DFT results

SnPbGe4 (Imm2, no. 44), shear strain of +6.75% between the [010] and [100] directions; HSE06 hybrid DFT (remark: without LO-TO splitting); highest optical phonon frequency at Γ: 277 1/cm
tetragonal SrTiO3 (I4/mcm), -1% uniaxial strain along [100]; DFT (PBEsol) (remark: without LO-TO splitting); highest optical phonon frequency at Γ: 824 1/cm [expt.: unstrained SrTiO3 (cubic perovskite, Pm-3m): highest zone-centre phonon = 546 cm⁻¹ (earlier experimental reports)]